Computed values

(100)-oriented Hf₂Al₃ surface (Fdd2) by r²SCAN (remark: on (100), next to Al and Hf) -> energy of CH4's fragments side by side in r2SCAN -0.82 eV
Ba₁₅SnTe₈O₄₀ (P1), pH: 7 by a Pourbaix diagram (r2SCAN, with tabulated energies of ions and oxides) -> driving force to decompose in water at pH 7 and 1.23 V 0.25 eV per atom, share of its atoms other than O and H that dissolve or leave as gas at pH 7 and 1.23 V 96 %, volume of the solids with oxygen that it turns into at pH 7 and 1.23 V, over its own 0.0